Simulation summary

compound & space group & case & functional & remark & result & experiment \\
\hline
D022 VPt3 & I4/mmm & biaxial ε_∥ = +1%, (100) plane & MEAM (force field) & - & average volume per atom 14.6 Å³/atom & unstrained VPt3 (I4/mmm): volume 14.58 Å³/atom (diffraction) \\
A15 Zr3Sn & - & - & LDA & - & density of states within about 0.4 eV of the Fermi energy 1.245 states/eV per atom & - \\
cubic Zr2PdAu & Fm-3m & - & PET-OMat-S (machine-learned potential) & - & formation energy from the elements -0.53 eV atom⁻¹ & - \\
MgPt2In & P4/mmm & - & r²SCAN & - & formation energy from the elements -0.75 eV atom⁻¹ & - \\
tetragonal Li2Cu2TiS4 & I-42m & - & optB86b-vdW & - & calculated band gap E_g 1.63 eV & - \\
orthorhombic mercury monoxide & - & biaxial ε_∥ = +1%, (001) plane & HISS & - & calculated band gap E_g 3.24 eV & unstrained HgO (Pnma): band gap 2.19 eV (photoconductivity) \\
tetragonal La2ScCu & P4mm & - & PET-OMat-S (machine-learned potential) & without LO-TO splitting & maximum zone-center phonon frequency (no LO-TO splitting) 166 cm^-1 & - \\
ScTeH & P-6m2 & - & PBEsol on HSE06 bands + spin-orbit coupling & - & isotropically averaged electron mobility μ_e at 300 K 251.0 cm² V⁻¹ s⁻¹; 300 K electron mobility parallel to the basal plane 192.4 cm² V⁻¹ s⁻¹; electron mobility μ_e in the c direction at 300 K 368.2 cm² V⁻¹ s⁻¹; one-third of the trace of the hole mobility tensor at 300 K 1451 cm² V⁻¹ s⁻¹; basal-plane hole mobility at 300 K 1950 cm² V⁻¹ s⁻¹; hole drift mobility μ_p (∥ c, T = 300 K) 451.7 cm² V⁻¹ s⁻¹ & - \\
orthorhombic Ca3SeC3 & Cmmm & uniaxially strained by +1% along [010] & r²SCAN & - & E(ε) − E(0) 1.054 meV atom⁻¹; applied uniaxial stress (σ > 0 for tension) 1.595 GPa & - \\
tetragonal PbGaAlSe4 & P4/nbm & - & r2SCAN+rVV10 & - & formation energy from the elements -0.81 eV atom⁻¹ & - \\
monoclinic TiV2C2 & C2/m & - & HSE06 & - & average volume per atom 10.8 Å³/atom & - \\
tetragonal Zn5Ag & P4/mmm & - & HSE06 & - & calculated band gap E_g 0.00 eV & - \\